Computed values

Sr3Ga2O6 (I4/mmm) was studied in r²SCAN shifted to the HSE06 gap, where its refractive index at 589 nm (across c) equals 1.94 and its refractive index at 589 nm (along c) equals 1.89.
Within HSE06, Tl2MnBr5 (P4/mmm) is found to have a calculated band gap of 0.0 eV.
Within r2SCAN, BaSr7Ca5 (Imm2) is found to have a plasma frequency of 1.42 eV, a rms Fermi velocity of 2.15 ×10⁵ m/s, a resistivity times mean free path of 58.5 ×10⁻¹⁶ Ω m², a lowest plasma frequency of 1.00 eV, a highest plasma frequency of 1.68 eV and a resistivity times mean free path along best axis of 45.0 ×10⁻¹⁶ Ω m².
Y3PdIn3Si2 (P-62m) was studied in r2SCAN, where its mean Bader charge (Y) equals 1.59 e, its mean Bader charge (Pd) equals -1.24 e, its mean Bader charge (In) equals -0.15 e and its mean Bader charge (Si) equals -1.54 e.
Within r2SCAN, RhPd3Ge4 (Pm) is found to have a resistivity times mean free path along worst axis of 33.7 ×10⁻¹⁶ Ω m².
Y6Pt2S (P2_1/c) was studied in r2SCAN, where its nearest neighbours (Y–S) equals 2.69 Å and its nearest neighbours (Y–Pt) equals 2.82 Å.
Within r2SCAN, Cs3RbTl2F6 (C2/m) is found to have a nearest neighbours (Tl–F) of 2.80 Å, a nearest neighbours (Rb–F) of 2.83 Å and a nearest neighbours (Cs–F) of 2.95 Å.
Within HSE06, CsTcF6 (R-3m) is found to have a calculated band gap of 2.0 eV.
When ZnSe (F-43m) is measured, the longitudinal speed of sound is 4.27 km/s (298 K), the transverse speed of sound is 2.46 km/s and the Debye temperature is 289 K (calorimetric, low-temperature heat capacity). Within r2SCAN, ZnSe (P4_2/mnm) is found to have a bulk over shear modulus of 5.34, a longitudinal sound speed of 3.79 km/s, a transverse sound speed of 1.47 km/s, a mean sound speed of 1.66 km/s, a Debye temperature of 172 K and a minimum lattice thermal conductivity of 0.45 W/(m K).
BiP2O6 (Cmcm) was studied in r2SCAN, where its wavelength (dip in reflectance) equals 670 nm and its reflectance (dip in reflectance) equals 7 %.
Mg6HfO8 (Fm-3m) was studied in r2SCAN, where its electrons per atom (filled shells, Hf 5d) equals 1.9, its band centre from the valence band top (filled shells, Hf 5d) equals -3.31 eV, its electrons per atom (filled shells, O 2p) equals 5.4 and its band centre from the valence band top (filled shells, O 2p) equals -1.92 eV.
Within r2SCAN, Y3V2N6 (I4/mmm) is found to have a volume of 12 Å³/atom.
C7H9NOS (P2_1/c) was studied in r²SCAN+rVV10 shifted to the HSE06 gap, where its refractive index at 589 nm (nearly perpendicular to the bc plane) equals 1.71, its refractive index at 589 nm (along b) equals 1.79 and its refractive index at 589 nm (at 5° from c) equals 1.88.
Sc5Te6 (C2/m) was studied in r²SCAN+rVV10, where its unscreened plasma energy of free electrons equals 3.50 eV, its least unscreened plasma energy over polarisations equals 3.22 eV, its lowest plasmon equals 17.01 eV, its sunlight absorbed by an opaque piece equals 63 %, its daylight through a 10 nm film equals 55 % and its width of hyperbolic range equals 0.00 eV.
Sr3MgIn2 (P4/mmm) was studied in r2SCAN, where its states at the Fermi level per eV per atom of its element (Sr 4d) equals 0.58, its states at the Fermi level per eV per atom of its element (In 5s) equals 0.030 and its states at the Fermi level per eV per atom of its element (In 5p) equals 0.71.
KCdP3O9 (P-6c2) was studied in r2SCAN, where its distance to the next valence band equals 0.04 eV.